Compound	Symmetry	Case	Method	Remark	Result	lab value
L21 InAg2Gd	-	-	DFT-PBEsol	-	V/N 20.7 Å3/atom	volume 21.12 Å³/atom (diffraction)
Ti2SrBaO6	#225	-	DFT-PBEsol	-	ΔH_f -3.20 eV/atom	-
NaLi2Ba3SbBi2	#46	-	DFT-r2SCAN	doubtful: it includes the strain energy of another functional's geometry	total-energy difference E − E(ordered Amm2) 2.608 meV atom⁻¹	-
GaFe6Ge	#187	-2% (0001) biaxial strain	PET-OMat-S (machine-learned potential)	-	ΔE vs. the undeformed cell 10.60 meV atom⁻¹; mean in-plane stress σ_∥ (positive = tensile) -7.270 GPa	-
Ir3Ru	#221	-	vdW-DF	-	V/N 14.8 Å3/atom	-
RuTiZrHfN4	#10	+4.5% (001) biaxial strain	DFT-r2SCAN	-	lattice parameter along the a axis 5.437 Å; unit-cell parameter b 3.354 Å; cell length c 5.315 Å; density ρ 8.758 g cm⁻³; ⟨d_NN⟩ 2.216 Å; minimum distance from Ru to its nearest neighbors 2.241 Å	-
TiFe3Bi3SrO12	#146	-	DFT-PBEsol	doubtful	ΔH_f -1.73 eV/atom	-
BeMg4Se5	I-4	-	DFT-HSE06	-	density ρ 3.448 g cm⁻³; ⟨d_NN⟩ 2.409 Å; lattice parameter along the a axis 9.122 Å; cell length c 5.801 Å; mean distance between the magnesium site and the 4 closest atoms 2.570 Å	-